Calculated properties

Crystal & Space group & Case & Theory & Remark & Volume [Å³ per atom] & experiment \\
\hline
SrNiCuSi & P63mc & - & r2SCAN & - & 18.9 & - \\
Pd2Te & #194 & - & SevenNet-l3i5 (machine-learned potential) & - & 20.0 & - \\
Pb3SnS2Se2 & #25 & - & MACE-MPA-0 (machine-learned potential) & - & 28.3 & - \\
bcc Cu & - & - & GFN1-xTB (tight binding) & - & 14.1 & Cu (Fm-3m): volume = 11.79 Å³/atom (293 K, diffraction) \\
In5AlP4Sb2 & Cm & - & optPBE-vdW & - & 28.9 & - \\
Rb2ZrI3Br3 & R-3m & at 2 GPa & r2SCAN & - & 35.6 & - \\
BeCdSnSiP4 & I-4 & - & r2SCAN & - & 20.7 & - \\
PdNiCu3 & #15 & - & r2SCAN & - & 12.0 & - \\
FeSb2O6 & P-31m & P-31m order with 67% unlike pairs & PBEsol & - & 11.7 & - \\
Co7Sn & #225 & - & PET-OMat-S (machine-learned potential) & - & 12.0 & - \\
Cr8Co & #139 & uniaxial strain ε = -2.4% along [100] & MEAM (force field) & - & 11.6 & - \\
Ba4PtTeI2 & #10 & - & r2SCAN & - & 42.9 & - \\
Ti3Ag3Ir2 & #166 & - & SevenNet-l3i5 (machine-learned potential) & - & 16.2 & - \\
BaPbGe2O6 & #225 & - & PBEsol & - & 11.7 & - \\
MnAl6Ge2 & P-62m & - & r2SCAN & - & 15.8 & - \\
TaWMo2C4 & #156 & external pressure of 1.5 GPa & MACE-MPA-0 (machine-learned potential) & - & 10.6 & - \\
Ba4IrS6 & R-3c & - & PBEsol & - & 25.9 & - \\
Ag2Al2S2TeSe & #1 & ordered, space group P1, 67% unlike pairs & HSE06 & - & 24.4 & - \\
In8As7Sb & #146 & uniaxial strain ε = -3% along [11-20] & PBEsol & - & 26.0 & - \\
YWN3 & #12 & - & MACE-MPA-0 (machine-learned potential) & doubtful: it relaxed to a cell whose proportions differ from the given one's by over 8% & 14.9 & - \\
rock-salt InN & Fm-3m & -0.8% biaxial strain in the (001) plane & SevenNet-l3i5 (machine-learned potential) & - & 12.9 & unstrained InN (P63mc): volume = 15.39 Å³/atom (diffraction) \\
Y2RePt3Si4 & #115 & - & r2SCAN & - & 17.1 & - \\
CsNa2TaSe4 & I-42m & - & PBEsol & - & 32.4 & - \\
Mn2Li3Au3 & #47 & - & HISS & not the ground state & 16.8 & - \\
Li2CdSiTe4 & #121 & - & PBEsol+D3 & - & 29.1 & - \\
ScSb & #123 & - & r2SCAN & - & 23.8 & ScSb (Fm-3m): volume = 25.14 Å³/atom (diffraction) \\
FeCu2Ga3 & #123 & - & r2SCAN & - & 12.6 & - \\
ZrTaNb6 & #38 & - & HISS & - & 18.6 & - \\
B7N4P3 & I-4m2 & - & PBEsol & - & 8.1 & - \\
Li4CdN2 & #12 & - & r2SCAN & - & 11.0 & - \\
Hg2Zn2S3Te & #8 & - & Stillinger-Weber (force field) & - & 24.5 & - \\
SnSe & #216 & - & r²SCAN+rVV10 & - & 37.2 & SnSe (Fm-3m): volume = 27.27 Å³/atom (diffraction) \\